Computed values

Within DFT (PBE), ordered Hf$_{0.4}$Zr$_{0.6}$O$_{2}$ (I4/mmm) (remark: doubtful: it includes the strain energy of another functional's geometry) is found to have an energy of formation of -3.42 eV/atom. Ge3Si2C (Imm2) (at 5 GPa) was studied in revTPSS, where its density of states within about 0.2 eV of the Fermi level equals 0.098 states/eV per atom. FePt$_{2}$Ni (P4/mmm) (+2.25% shear strain between [100] and [001]) was studied in DFT (PBE), where its mean distance to the nearest neighbour equals 2.642 Å, its shortest distance from Pt to its first shell of neighbours equals 2.642 Å and its longest distance from Pt to its first shell of neighbours equals 2.733 Å. Within DFT (PBE), Sc2InGaO6 (R3) (remark: doubtful) is found to have a hole mass (harmonic mean over directions) of 1.812 m_e. CoNiGe$_{2}$ (Pmc2$_{1}$) (-0.75% biaxial strain in the (100) plane) was studied in PET-OMat-S (machine-learned potential), where its volume equals 13.4 Å³/atom. Within DFT (PBEsol), ordered Mg$_{0.5}$Zn$_{0.5}$O (R3m) is found to have an energy of formation of -2.09 eV/atom. ordered PdGe$_{0.5}$Si$_{0.5}$ (P2$_{1}$/m) (+4.5% shear strain between [001] and [100]) was studied in DFT (PBE), where its density of states within about 0.2 eV of the Fermi level equals 0.297 states/eV per atom. Within DFT (PBE), zinc-blende ZnTe is found to have a calculated band gap of 1.10 eV. Experimentally, it has a band gap of 2.39 eV (2 K). Within SevenNet-0 (machine-learned potential), ordered K$_{0.5}$Li$_{0.5}$Se (P6$_{3}$/mmc) (remark: doubtful: the cell is unstable against strain in DFT) is found to have an elastic constant C11 of 29.74 GPa, an elastic constant C12 of 14.99 GPa, an elastic constant C13 of 13.59 GPa, an elastic constant C33 of 36.30 GPa and an elastic constant C44 of -20.32 GPa. HfCoPt$_{6}$ (P4/mmm) was studied in DFT (PBEsol), where its density of states within about 0.4 eV of the Fermi level equals 1.018 states/eV per atom and its largest spin moment on one atom equals 2.175 μB. Within HSE06+D4, ordered Mg$_{0.125}$Zn$_{0.875}$O (Pm) (+1.6% uniaxial strain along [010], other dimensions held) is found to have a calculated smallest direct gap of 2.619 eV. wurtzite SiC (started as wurtzite) was studied in PET-MAD-S 1.6 (machine-learned potential), where its energy relative to the R3m structure equals 8.51 meV/atom. Within DFT-LDA, cubic perovskite PbSnO3 (Pm-3m) (at 3 GPa) is found to have a mean electron mass of 0.21 m_e. Within DFT (PBEsol), a two-dimensional (2D) nanosheet of NaSbSeTe (-2.4% uniaxial strain along a shortest lattice vector) is found to have an ionization energy of 4.52 eV. Within PW91, LiFe$_{6}$Ga$_{4}$ (R-3m) (-3% biaxial strain in the (0001) plane) is found to have a net moment of 1.01 μB/atom. Al$_{5}$GaN$_{6}$ (P3m1) was studied in MACE-MPA-0+D3(BJ) (machine-learned potential), where its shear modulus (Hill average) equals 108.5 GPa, its Young's modulus (Hill average) equals 271.6 GPa, its elastic constant C11 equals 362.1 GPa, its elastic constant C12 equals 135.8 GPa, its elastic constant C13 equals 90.54 GPa and its elastic constant C33 equals 294.9 GPa. Within DFT (PBE), Sr$_{2}$ZrPbO$_{6}$ (Fm-3m) is found to have a calculated band gap of 2.36 eV. TaTi3Si3Ge (Pmm2) (-2.4% biaxial strain in the (001) plane) was studied in AM05, where its calculated band gap equals 0.00 eV. Within DFT (PBE), AgScO$_{2}$ (R3m) is found to have a density of 5.659 g/cm³, a mean distance to the nearest neighbour of 2.133 Å, a lattice constant a of 3.191 Å, a lattice constant c of 18.46 Å and a mean distance from the Sc site to its 6 nearest neighbours of 2.132 Å. Ag$_{2}$MnSn (Fm-3m) was studied in TPSS, where its density of states within about 0.2 eV of the Fermi level equals 0.316 states/eV per atom, its mean Fermi velocity equals 7.352 10⁵ m/s, its spin polarisation near the Fermi level equals -34.14 % and its largest spin moment on one atom equals 3.975 μB. TaHf$_{2}$N$_{3}$ (Cm) was studied in MACE-MPA-0 (machine-learned potential), where its energy of formation equals -1.28 eV/atom. Ge$_{2}$ScSbTe$_{5}$ (R3m) was studied in rev-vdW-DF2, where its energy of formation equals -0.39 eV/atom. A two-dimensional (2D) nanosheet of ordered GaSe$_{0.75}$S$_{0.25}$ (-1% biaxial strain in its plane) was studied in HSEsol, where its calculated smallest direct gap equals 3.277 eV. Pd$_{2}$Au (Cmcm) was studied in DFT (PBEsol), where its lattice constant a equals 3.932 Å, its lattice constant b equals 11.87 Å, its lattice constant c equals 3.940 Å, its density equals 14.80 g/cm³, its mean distance to the nearest neighbour equals 2.775 Å and its shortest distance from Au to its first shell of neighbours equals 2.772 Å.